Computed values

[DFT (PBEsol)] cubic PSN (Fm-3m, No. 225): CBM effective mass = 0.27 m0
[HSE06 hybrid DFT] Sc2InGaN4 (Ima2, No. 46), P = 7.5 GPa: volume per atom = 13.3 Å3/atom
[r2SCAN meta-GGA] LuCuO3 (Pm-3m, No. 221), lattice fixed to that of LaCuO3: electronic DOS in a window of about ±0.2 eV centered on the Fermi energy = 0.214 states/eV per atom, Voigt–Reuss–Hill shear modulus = 67.95 GPa, VRH-averaged elastic modulus E = 174.7 GPa, stiffness matrix element C11 = 260.3 GPa, stiffness matrix element C12 = 73.73 GPa, stiffness matrix element C44 = 54.85 GPa
[r²SCANh] Ga2Se2Te (I41md, No. 109): calculated E_gap = 2.67 eV
[MGGAC] Nb2MoO8 (Cmm2, No. 35), under biaxial strain of +1% in the (001) plane: harmonic average of the effective mass of holes over crystal directions = 2.300 m0
[MACE-MPA-0 (machine-learned potential)] Ru2Ta2C3 (C2/m, No. 12), lattice fixed to that of Cr2Ta2C3: incompressibility = 467 GPa
[WC] CuAu5In2 (Pmm2, No. 25), under biaxial strain of +2% in the (010) plane (remark: doubtful: the k-mesh, or the interpolation on it, may be too coarse): electronic DOS in a window of about ±0.2 eV centered on the Fermi energy = 0.303 states/eV per atom
[r²SCAN+D3(BJ)] C10H4Br2N4S4 (P21/c): cell length a = 11.35 Å, b-axis lattice constant = 6.040 Å, c = 11.04 Å, calculated density = 2.162 g/cm³, mean nearest-neighbour distance = 1.349 Å, β (conventional cell) = 108.1 °; vs experiment: a = 11.234, b = 6.05, c = 11.38 Å (single crystal, 296 K, single-crystal X-ray diffraction, on the paper's own axes)
[MACE-MPA-0 (machine-learned potential)] Ca2Nb2O7 (C2/m): incompressibility = 76 GPa
[HSE06 hybrid DFT] K2ZnGeSe4 (P4/nbm, No. 125), lattice fixed to that of Rb2ZnGeSe4: calculated E_gap = 2.43 eV
[DFT (PBEsol)] Sc5Co4Ge (P4/mmm, No. 123): stiffness matrix element C44 = 55.99 GPa, Poisson's ratio from the Hill-averaged bulk and shear moduli = 0.313, polycrystalline P-wave velocity = 5.567 km/s, S-wave velocity of the polycrystalline material = 2.905 km/s, Debye temperature from elastic wave velocities = 389.8 K
[DFT (PBEsol)] Fr3KBr4 (Cmmm), -1.5% uniaxial strain along [010]: CBM effective mass = 0.33 m0
[r2SCAN meta-GGA] CaPtSn (P213, No. 198), lattice fixed to that of SrPtSn: mean nearest-neighbour distance = 2.760 Å, mean bond length between the Ca site and its 4 nearest neighbours = 3.170 Å
[DFT (PBEsol)] AuIF6 (Fm-3m): calculated smallest direct gap = 1.523 eV
[HSE06 hybrid DFT] In2AlGaSe6 (P1, No. 1), ε_[001] = +0.75%, uniaxial: calculated E_gap = 2.01 eV
[DFT (PBEsol)] Al6PSb5 (Pmmm, No. 47), P = 6 GPa: volume per atom = 19.2 Å3/atom
[LC-ωPBE] tetrafluorogermane (C2/c, No. 15): calculated E_gap = 14.20 eV
[vdW-DF-cx] PoAsBr (P3m1, No. 156): volume per atom = 28.8 Å3/atom
[DFT (PBEsol)] BeHg3S4 (P-43m): volume per atom = 22.1 Å3/atom
[r²SCAN+D3(BJ)-ATM] ZrTiNbSb (I4/mmm): electronic DOS in a window of about ±0.2 eV centered on the Fermi energy = 0.637 states/eV per atom
[r2SCAN meta-GGA] Ac2OH4 (R-3m, No. 166): volume per atom = 14.0 Å3/atom
[r2SCAN meta-GGA] CaAsF (Cmcm, No. 63): formation energy from the elements = -2.49 eV atom⁻¹
[r²SCAN50] LaCmBr3Cl3 (P-6), +3% uniaxial strain along [11-20], other dimensions held: largest on-site spin moment = 6.655 μ_B
[HSE06 hybrid DFT] LiZnCdGaSe4 (I-4), +1.5% biaxial strain in the (110) plane: calculated smallest direct gap = 2.396 eV, harmonic average of the effective mass of holes over crystal directions = 0.421 m0, E_strain = 2.843 meV per atom, mean in-plane stress σ∥ (positive = tensile) = 1.218 GPa
[rVV10] CaInI3 (Cmcm): total-energy difference E − E_R3m = -109.6 meV per atom
[PET-OMat-S (machine-learned potential)] IrCu (Pm-3m, No. 221): volume per atom = 13.2 Å3/atom
[r²SCAN+rVV10] NbW2MoS8 (P3m1, No. 156): electronic DOS in a window of about ±0.4 eV centered on the Fermi energy = 0.195 states/eV per atom
[WC] La3Au2 (R-3c, No. 167): electronic DOS in a window of about ±0.2 eV centered on the Fermi energy = 1.163 states/eV per atom
[DFT (PBEsol)] Ba2MgSe2F2 (P-4m2), on the lattice of Ba2CdSe2F2: stiffness matrix element C33 = 58.18 GPa, stiffness matrix element C44 = 30.68 GPa, Poisson's ratio from the Hill-averaged bulk and shear moduli = 0.276, polycrystalline P-wave velocity = 4.019 km/s, S-wave velocity of the polycrystalline material = 2.237 km/s, Debye temperature from elastic wave velocities = 256.3 K
[r2SCAN meta-GGA] CsMnFeO6 (P312, No. 149): calculated density = 4.099 g/cm³, mean nearest-neighbour distance = 1.950 Å
[HSE06 hybrid DFT] ZrPd (P4/nmm): calculated E_gap = 0.00 eV
[HSE06+D3] C14H16Cl2N2O6 (P-1, No. 2), P = 1.5 GPa: calculated smallest direct gap = 2.513 eV